We ran DFT (LDA) on VCrB2 in Pm (remark: doubtful: it includes the strain energy of another functional's geometry) and found that its energy relative to the C2/m order is -4.131 meV/atom.
When tetragonal CrCoAl in I4mm, No. 107 is calculated with DFT-r2SCAN, the elastic Debye temperature is 625.0 K.
When Ba2Y2O5 in P4/mmm is calculated with SevenNet-0 (machine-learned potential), the volume is 18.6 Å³ per atom.
We ran MACE-MPA-0 (machine-learned potential) on Sc4AsTe4 in I4/m and found that its bulk modulus is 46 GPa.
When C13H10N4S5 in C2 is calculated with r2SCAN+D3(BJ), the mean distance from the S site to its first shell of neighbours is 1.654 Å.
When CaIrSiSn in Cmc21 (at 2 GPa) is calculated with optB88-vdW, the density of states within about 0.2 eV of the Fermi level is 0.304 states/eV per atom.
We ran DFT-r2SCAN on rhombohedral CsNa2Sb in R3m, No. 160 and found that its mean electron mass is 0.16 electron masses.
We ran PET-OMat-S (machine-learned potential) on rhombohedral Co2RhAl4 in R-3m, No. 166 and found that its shear modulus (Hill average) is 78.83 GPa, its Young's modulus (Hill average) is 199.8 GPa, its elastic constant C11 is 261.7 GPa, its elastic constant C12 is 94.68 GPa, its elastic constant C13 is 83.27 GPa and its elastic constant C33 is 242.2 GPa.
We ran optB88-vdW on monoclinic CoPd2NiSi4 in Pm, No. 6 and found that its density of states within about 0.4 eV of the Fermi level is 0.290 states/eV per atom.
We ran DFT-r2SCAN on orthorhombic CsNa2As in Pmmn, No. 59 and found that its energy of formation is -0.52 eV per atom.
When GaTaO4 in P1 is calculated with DFT-PBEsol, the density is 6.886 g/cm³, the mean distance to the nearest neighbour is 1.852 Å, the lattice constant a is 6.578 Å, the lattice constant b is 7.269 Å, the lattice constant c is 7.802 Å and the mean distance from the Ta site to its first shell of neighbours is 1.989 Å.
When triclinic C6H11NSe5 in P1, No. 1 is calculated with DFT (LDA), the mean electron mass is 2.25 electron masses.
We ran DFT-PBEsol on trigonal ordered Sr0.5Ca0.5AuGa in P-3m1, No. 164 and found that its volume is 22.4 Å³ per atom.
We ran PET-OMat-S (machine-learned potential) on hexagonal Li2Ba2PBi in P-6m2, No. 187 and found that its volume is 29.9 Å³ per atom.
When rhombohedral WNbV2C3 in R3m, No. 160 is calculated with DFT-HSE06, the volume is 10.6 Å³ per atom.
We ran DFT-HSE06 on tetragonal InAsS4 in I-4, No. 82 and found that its elastic Debye temperature is 196.0 K.
We ran DFT-r2SCAN on tetragonal MnCoIn in I4mm, No. 107 and found that its density of states within about 0.2 eV of the Fermi level is 0.244 states/eV per atom, its mean Fermi velocity is 7.684 10⁵ m/s, its spin polarisation near the Fermi level is 36.85 %, its largest spin moment on one atom is 3.712 μB and its orbital moment of the most magnetic element is 0.015 μB.
We ran DFT-PBEsol on orthorhombic FeSn2 (iron distannide) in Fddd, No. 70 and found that its bulk modulus is 85 GPa.
We ran DFT-HSE06 on Sn2HfF8 in C2/m (-0.75% biaxial strain in the (001) plane) and found that its calculated band gap is 5.03 eV.
Experiment gives unstrained C5H3I2N (Fmm2) a volume of 16.30 Å³/atom (148 K, diffraction). When orthorhombic C5H3I2N in Fmm2, No. 42 (uniaxial strain ∥ [100]: -0.75%) is calculated with HSE06+D3, the volume is 17.0 Å³ per atom.
When tetragonal CdGeN2 (cadmium germanium nitride) in I-42d, No. 122 is calculated with DFT-HSE06, the calculated smallest direct gap is 2.115 eV.
When orthorhombic CrRu2MgZn in Pmmn, No. 59 (+0.75% equibiaxial strain in (100)) is calculated with SevenNet-0 (machine-learned potential), the volume is 14.1 Å³ per atom.
When rhombohedral Ge3Si6C5 in R3m, No. 160 (under 3 GPa pressure) is calculated with r2SCAN+rVV10, the density of states within about 0.4 eV of the Fermi level is 0.228 states/eV per atom.
When monoclinic Ga7P2As3Sb2 in Cm, No. 8 (under 2 GPa pressure) is calculated with WC, the volume is 23.1 Å³ per atom.
We ran DFT-HSE06 on RbKZnTe in F-43m and found that its volume is 38.3 Å³ per atom.
When C10H24Cu2N4O8 in P-1 is calculated with LDA+U (remark: not the ground state; doubtful), the mean electron mass is 4.68 electron masses.
In experiments on WSe2 (P63/mmc), the volume is 20.15 Å³/atom (diffraction). We ran rev-vdW-DF2 on WSe2 in R-3m and found that its volume is 20.2 Å³ per atom.
We ran SevenNet-0 (machine-learned potential) on orthorhombic Ti3Ni4Ge2Si2 in Immm, No. 71 (remark: without LO-TO splitting) and found that its top optical phonon is 402 cm⁻¹.
We ran DFT-PBE on orthorhombic Lu3Fe4Ge4 in Immm, No. 71 and found that its largest spin moment on one atom is 1.950 μB.
When tetragonal PbHg4Te5 in I-4m2, No. 119 is calculated with vdW-DF3-opt2, the volume is 38.1 Å³ per atom.
We ran PBEsol+DMFT on monoclinic Hf4VMoN4 in Cm, No. 8 and found that its calculated band gap is 0.00 eV.
When tetragonal Rb2GeBr4 in I4/mmm, No. 139 is calculated with WC, the energy of formation is -1.53 eV per atom.